Calculated properties

formula, space group, case, method, remark, result, experiment
orthorhombic Nb2O5, No. 59, "Cl_O (next to 3 Nb), 5% Cl doping", PBEsol, -, cell parameter a 3.912 Å; b 12.96 Å; cell length c 3.905 Å; avg. dopant–NN distance (3 neighbors) 2.458 Å; change in average atomic volume 1.683 %, -
Ba5Sr3Zn4S12, Pm, -, PET-MAD-S 1.6+D3(BJ) (machine-learned potential), -, average volume per atom 25 Å3/atom, -
Ga2AlAs3, Imm2, "(010) surface, 18.1 Å film", HSE06@PBE, -, theoretical lowest direct band-gap energy E_dir 1.907 eV, -
hexagonal ZrTi2, No. 191, "Y_Zr, 25% Y doping", PBEsol, -, cell parameter a 4.676 Å; cell length c 3.021 Å; avg. dopant–NN distance (14 neighbors) 3.102 Å; change in average atomic volume 2.464 %, -
hexagonal CaMg14Nb, No. 187, "V_Mg⁰ (next to 2 Ca and 10 Mg), periodic cell with 48 atoms", PBE, -, density of states N(E) averaged over approximately EF ± 0.4 eV 0.523 states/eV per atom, -
δ-TiH2, Fm-3m, "(111) surface, 17.9 Å film", LDA, -, work function φ 4.6 eV, -
orthorhombic TiWSi4, No. 22, "Hf_Ti, 1-in-6 replacement", AM05, -, density of states N(E) averaged over approximately EF ± 0.4 eV 0.342 states/eV per atom, -
Ge2TeSe, Pmc21, "sheet, 1 layer", rev-vdW-DF2, -, electron affinity (EA) 3.7 eV, -
tetragonal RuFe2Ni(110) slab, No. 123, slab thickness = 8.4 Å, PBE, -, magnetization M 1.7 Bohr magnetons per atom, -
trigonal VSeTe, No. 164, "freestanding sheet, 3 layers thick", rev-vdW-DF2, -, magnetization M 0.3 Bohr magnetons per atom, -
InGa3As4, Amm2, -, PET-OMat-S (machine-learned potential), -, average volume per atom 25 Å3/atom, -
C14 Laves phase TiFe2, No. 194, -, PBE, "doubtful: the average over energy may be far from the value at the Fermi level itself, and can even change the other way", density of states N(E) averaged over approximately EF ± 0.4 eV 1.138 states/eV per atom, -
Au4Ag, -, "thin film exposing the (001) face, film thickness ~7 Å, {110}-oriented with respect to the parent cubic axes", r2SCAN, -, density of states N(E) averaged over approximately EF ± 0.2 eV 0.248 states/eV per atom, -
trigonal AgAl, No. 164, -, EAM (force field), doubtful: it relaxed to a cell whose proportions differ from the given one's by over 8%, average volume per atom 17 Å3/atom, AgAl (R-3m): volume = 17.18 Å³/atom (diffraction)
vacancy-ordered double perovskite Cs2GeCl6, Fm-3m, "Sn substituting for Ge, 1 in 4", PBEsol0, -, theoretical energy separation between the highest filled and lowest empty states 4.328 eV, -
LaMnAs, -, "thin film exposing the (100) face, film thickness ~8 Å, plane indexed on the ordered lattice, Pr replacing the outermost La atoms", PBEsol, -, magnetization M 0.9 Bohr magnetons per atom, -
tetragonal GeSi2C2Sn(100) slab, No. 119, slab thickness = 6.9 Å, WC, doubtful: it includes the strain energy of another functional's geometry, surface energy γ 1.3 J/m2, -
TiTa2Nb2N5, C2/m, -, PBEsol, -, density of states N(E) averaged over approximately EF ± 0.2 eV 0.352 states/eV per atom; shear modulus (VRH average) 152.4 GPa; aggregate Young's modulus Y (VRH) 396.3 GPa, -
Hf4Se4Te3S, P3m1, "sheet, 1 layer", r2SCAN, -, theoretical lowest direct band-gap energy E_dir 0.201 eV, -
monoclinic Li2VAlO4, No. 10, "Hg_Al, 1-in-4 replacement", PBE, -, net spin magnetic moment per cell 6.999 μB; largest local magnetic moment (spin contribution) 1.609 μB, -
rhombohedral Si2CGe(11-20) slab, No. 160, slab thickness = 8.3 Å, revPBE+D3(BJ), -, work function φ 4.3 eV, -
orthorhombic Ta2NbSi6, No. 21, "V_Ta⁰, periodic cell with 36 atoms", PBEsol, -, density of states N(E) averaged over approximately EF ± 0.4 eV 0.296 states/eV per atom, -
BaSrRuSnO6, I-4, -, PBE, doubtful: the cell and its end members may not have kept one structure, mixing energy relative to Sr2RuSnO6 and Ba2RuSnO6 in the I4/m structure 9.066 meV/atom, -
CoAgSn2, Pmn21, "(010) surface, 20.7 Å film", WC, doubtful: it includes the strain energy of another functional's geometry, surface energy γ 0.9 J/m2, -
rhombohedral La4HfZr3O14, No. 166, -, r2SCAN, -, theoretical band gap 4.6 eV, -
monoclinic InGa2AlP4, No. 8, "Ge_Ga (site 2 of 2), 25% Ge doping", r2SCAN, -, cell parameter a 14.57 Å; b 3.936 Å; cell length c 6.876 Å; avg. dopant–NN distance (4 neighbors) 2.441 Å; change in average atomic volume 1.047 %, -
body-centered cubic Na, -, -, WC, -, density of states N(E) averaged over approximately EF ± 0.4 eV 0.466 states/eV per atom, -
rock-salt KCl, Fm-3m, "(001) surface, 15.6 Å film", HSE06, -, theoretical band gap 6.2 eV, bulk KCl (Fm-3m): band gap = 8.4 eV (direct)
monoclinic TiSnSe4, No. 10, "Bi_Se (next to 1 Sn and 2 Ti), 1-in-16 replacement", optB88-vdW, doubtful: it includes the strain energy of another functional's geometry, substitution energy E_sub 0.0 eV, -
orthorhombic IrNiGe2, No. 31, -, PET-OMat-S (machine-learned potential), -, shear modulus (VRH average) 63.27 GPa; aggregate Young's modulus Y (VRH) 165.8 GPa, -
orthorhombic ZrSSe, No. 74, "Te_Se, 1-in-8 replacement", PBE, -, substitution energy E_sub 0.8 eV, -
orthorhombic Ga5AsSb4(100) slab, No. 44, slab thickness = 4.3 Å, SevenNet-0 (machine-learned potential), -, surface energy γ 0.3 J/m2, -